{"compound": "Bi2Au2Ca3", "space_group": "Cmmm", "method": "r²SCAN", "average volume per atom [Å³ per atom]": 26.9}
{"compound": "ScZnCsS3", "space_group": "Cmcm", "method": "r2SCAN+rVV10", "average volume per atom [Å³ per atom]": 24.6}
{"compound": "Cu2KS3", "space_group": "Cmcm", "method": "r²SCAN", "average volume per atom [Å³ per atom]": 20.9}
{"compound": "C49 TiSi2", "method": "PBEsol", "average volume per atom [Å³ per atom]": 13.9, "measured": "TiSi2 (Fddd): volume = 14.14 Å³/atom (diffraction)"}
{"compound": "Ir6DyB4", "space_group": "P6/mmm", "method": "r²SCAN", "average volume per atom [Å³ per atom]": 14.0}
{"compound": "Pt2Pd2Co", "space_group": "I4/mmm", "method": "r²SCAN", "average volume per atom [Å³ per atom]": 14.4}
{"compound": "W5Li7O16", "space_group": "P-1", "method": "r2SCAN+U", "average volume per atom [Å³ per atom]": 11.0}
{"compound": "MoHfN2", "space_group": "Pnma", "method": "r²SCAN", "average volume per atom [Å³ per atom]": 10.8}
{"compound": "OsTcNb2", "space_group": "Fm-3m", "method": "r²SCAN", "average volume per atom [Å³ per atom]": 16.0}
{"compound": "HfCu5Al7", "space_group": "Imm2", "method": "r²SCAN", "average volume per atom [Å³ per atom]": 14.1}
{"compound": "Al3Pt4La2", "space_group": "Cmce", "method": "r²SCAN", "average volume per atom [Å³ per atom]": 19.1}
{"compound": "YSc4Zr", "space_group": "Amm2", "method": "r²SCAN", "average volume per atom [Å³ per atom]": 25.8}
{"compound": "TaTi4N4", "space_group": "I4/m", "method": "PBEsol", "average volume per atom [Å³ per atom]": 10.4}
{"compound": "IrMoHf2", "space_group": "Fm-3m", "method": "r²SCAN", "average volume per atom [Å³ per atom]": 17.5}
{"compound": "Cu2Te2Se", "space_group": "P-1", "method": "r²SCAN", "average volume per atom [Å³ per atom]": 24.4}
{"compound": "Sr4Mg4HgCo3(PO4)8", "space_group": "P1", "method": "r2SCAN+U", "average volume per atom [Å³ per atom]": 12.1}
{"compound": "TiBi8Y7Ca8Se32", "space_group": "C2/m", "method": "HSEsol", "average volume per atom [Å³ per atom]": 28.0}
{"compound": "InNa3Cl6", "space_group": "P-31c", "method": "r2SCAN+rVV10", "average volume per atom [Å³ per atom]": 24.9}
{"compound": "SnZn8Au6", "space_group": "R-3", "method": "r²SCAN", "average volume per atom [Å³ per atom]": 17.9}
{"compound": "Sn8Pd40IrY7", "space_group": "I4/mmm", "method": "r²SCAN", "average volume per atom [Å³ per atom]": 17.8}
{"compound": "ε-FeSi", "space_group": "P213", "method": "r²SCAN", "average volume per atom [Å³ per atom]": 11.0}
{"compound": "Cu8Ge7SiO8N8", "space_group": "Cm", "method": "r2SCANh", "average volume per atom [Å³ per atom]": 13.0}
{"compound": "Nb4SrO6", "space_group": "P4/mmm", "method": "r²SCAN", "average volume per atom [Å³ per atom]": 12.8}
{"compound": "Pd3Ni8As4", "space_group": "Fm-3m", "method": "r²SCAN", "average volume per atom [Å³ per atom]": 12.4}